DFT results

| compound | space group | case | functional | remark | result | lab value |
|---|---|---|---|---|---|---|
| fcc Ni (110) surface | - | 4.9 Å film | PBE | - | workfunction 4.2 eV | work function = 5.04 eV (fcc, single crystal, (110) face, photoemission) |
| Ge3Si2C | P3m1 | neutral O interstitial, 24-atom cell, from the pure elements | r2SCAN | - | formation energy E_f -3.5 eV | - |
| Hf2CO | R-3m | S replacing C, 25% S | PBEsol | - | DOS within ~0.4 eV of E_F 0.333 states/eV per atom | - |
| ZrPCl | P3m1 | S replacing Cl, under +2.4% of biaxial strain in the (0001) plane, 1 in 9 | optB88-vdW | doubtful: it includes the strain energy of another functional's geometry | substitution energy 1.4 eV | - |
| Sn2Ge3SiN8 | C2/m | neutral vacant Ge site (6-fold site), 28-atom cell | PBEsol | - | total spin moment m_s of the cell 3.989 μB; maximum spin magnetic moment on a single atom 0.389 μB | - |
| MnP-type PtGe | Pnma | - | SCAN | - | DOS within ~0.4 eV of E_F 0.244 states/eV per atom | - |
| ScIn2Al3N6 | P3m1 | - | PBE | - | m_e* 0.24 m0 | - |
| TiNbMoSi6 | P2 | neutral vacant Mo site, 36-atom cell, from the pure elements | r2SCAN | - | formation energy E_f 3.8 eV | - |
| TeSe | C2 | P replacing Te (site 2 of 2), 1 in 18 | PBEsol+D3(BJ) | - | computed energy of the lowest unoccupied state relative to the highest occupied state 0.000 eV | - |
| InGaO3 | R32 | N substituting for O (next to 2 Ga), 1 in 24 | PBEsol | - | lattice constant a 5.282 Å; lattice constant c 13.89 Å; average bond length at the dopant site (2 nearest neighbors) 1.977 Å; atomic volume change ΔΩ/Ω_0 0.427 % | - |
| 3R-WS2 | - | - | r2SCAN+D3(BJ) | - | mean atomic volume 18 Å³/atom | volume = 17.74 Å³/atom (diffraction) |
| anatase IrO2 | I4_1/amd | neutral N interstitial, 30-atom cell, O-rich | MACE-MPA-0 (machine-learned potential) | - | formation energy E_f 1.9 eV | - |
| ScAlO3 | R3c | Cd replacing Al, 1 in 8 | PBE | - | total spin moment m_s of the cell 0.998 μB; maximum spin magnetic moment on a single atom 0.084 μB | - |
| chalcopyrite-type ZnSiP2 | - | neutral Zn antisite on the P site, 32-atom cell | PBE | - | average nearest-neighbor outward relaxation at the defect site 0.130 Å; maximum displacement of a host atom from its unrelaxed position 0.212 Å | - |
| Na2LiGaAs2 (110) surface | Cmce | 4.6 Å film | PBE0@PBE | - | computed VBM–CBM gap 2.1 eV | - |
| ordered Si0.5Sn0.5 | Pm | - | PET-OMAD-S (machine-learned potential) | - | mean atomic volume 27 Å³/atom | - |